DFT results

With DFT-PBEsol, we obtain for Mn3Fe2Ni5 in P4/mmm a near-Fermi-level density of states (DOS, window half-width ≈ 0.2 eV) of 0.949 states/eV per atom, a spin polarization near EF of -62.66 % and a maximum local spin moment of 3.513 Bohr magnetons.
Calculations on cubic Zr₃VC₄ in Pm3̄m, No. 221 ((110) biaxial strain, ε = -1%) with DFT-r2SCAN yield a theoretical bandgap of 0.00 eV.
With PET-OMat-S (machine-learned potential), we obtain for orthorhombic Rh₂Co₃Cu₃Al₈ in Pmm2, No. 25 an arithmetic mean of the Voigt and Reuss shear moduli of 75.28 GPa, a Hill-averaged Young's modulus of 193.5 GPa, a Poisson's ratio (Voigt–Reuss–Hill average) of 0.285, a polycrystalline longitudinal elastic wave velocity vl of 6.238 km/s, a vt (polycrystal) of 3.419 km/s and an elastic Debye temperature θD of 486.2 K.
Calculations on monoclinic Fe₃CoMn₃ in Cm, No. 8 with DFT-PBEsol (remark: doubtful) yield a shortest Mn–neighbor distance in the first coordination shell of 2.394 Å and a longest Mn bond length in the first coordination shell of 2.440 Å.
Calculations on monoclinic ordered Al₁.₅In₀.₅O₃ in Pc, No. 7 with DFT-PBEsol yield a cell parameter a of 4.960 Å, a unit cell dimension b of 5.107 Å, a unit-cell parameter c of 8.766 Å, a mass density of 5.264 g/cm³, an average distance from each atom to its closest neighbor of 1.903 Å and an angle β between the conventional lattice vectors a and c of 124.0 degrees.
Calculations on orthorhombic TiVCu₂ in Pmm2, No. 25 with AM05+SOC (remark: doubtful: it includes the strain energy of another functional's geometry) yield a formation energy of 0.15 eV per atom.
With DFT-PBE, we obtain for CaSrTi2O6 in Pmm2 (-0.5% biaxial strain in the (001) plane) a cell parameter a of 3.859 Å, a unit cell dimension b of 7.716 Å, a unit-cell parameter c of 4.126 Å, a mass density of 4.317 g/cm³, an average distance from each atom to its closest neighbor of 2.005 Å and a shortest O–neighbor distance in the first coordination shell of 1.802 Å.
With DFT-PBEsol, we obtain for hexagonal W₃AlC₂ in P6₃/mmc, No. 194 (-2.4% [0001] uniaxial strain) a near-Fermi-level density of states (DOS, window half-width ≈ 0.4 eV) of 0.632 states/eV per atom, a ΔE vs. the undeformed cell of 6.580 meV atom⁻¹ and a uniaxial normal stress (compression negative) of -7.245 GPa.
With DFT-PBEsol, we obtain for orthorhombic CdGa₂Se₄ in Aem2, No. 39 a mass density of 5.341 g/cm³, an average distance from each atom to its closest neighbor of 2.433 Å, a cell parameter a of 8.095 Å, a unit cell dimension b of 7.948 Å and a unit-cell parameter c of 10.97 Å. When CdGa2Se4 (defect chalcopyrite, I-4) is measured, the density is 5.32 g/cm³.
Calculations on tetragonal Ga₂AlPAs₂ in I4̄m2, No. 119 ((001) biaxial strain, ε = +2%) with DFT-PBE yield a ΔE vs. the undeformed cell of 5.992 meV atom⁻¹ and an average in-plane normal stress (+ tensile, − compressive) of 2.140 GPa.
Calculations on tetragonal Th₂N₂Se in I4/mmm, No. 139 with SevenNet-0+D3(BJ) (machine-learned potential) (remark: without LO-TO splitting) yield a highest Γ-point phonon frequency of 559 cm-1.
Calculations on Ge3S2Se in I4/mmm with DFT-PBEsol yield a volume of 19.8 Å3/atom.
Calculations on hexagonal BaPtCd in P6̄m2, No. 187 with DFT-PBEsol (remark: without LO-TO splitting) yield a highest Γ-point phonon frequency of 155 cm-1.
With DFT-PBEsol, we obtain for trigonal InAl₂Sb₃ in P3m1, No. 156 (pressurized to 3 GPa) a mh* (harmonic average over directions) of 0.146 m₀.
Calculations on zinc-blende GaAs with MACE-MPA-0 (machine-learned potential) yield a volume of 23.6 Å3/atom. When it is measured, the volume is 22.59 Å³/atom (diffraction).
Calculations on tetragonal SiSe₂ in I4̄2d, No. 122 (using the GeSe₂ cell parameters) with PET-OMat-S (machine-learned potential) yield an arithmetic mean of the Voigt and Reuss shear moduli of 11.80 GPa, a Hill-averaged Young's modulus of 27.29 GPa, an elastic stiffness constant C11 of 28.71 GPa, an elastic stiffness constant C12 of -3.95 GPa, an elastic stiffness constant C13 of 11.78 GPa and an elastic stiffness constant C33 of 29.99 GPa.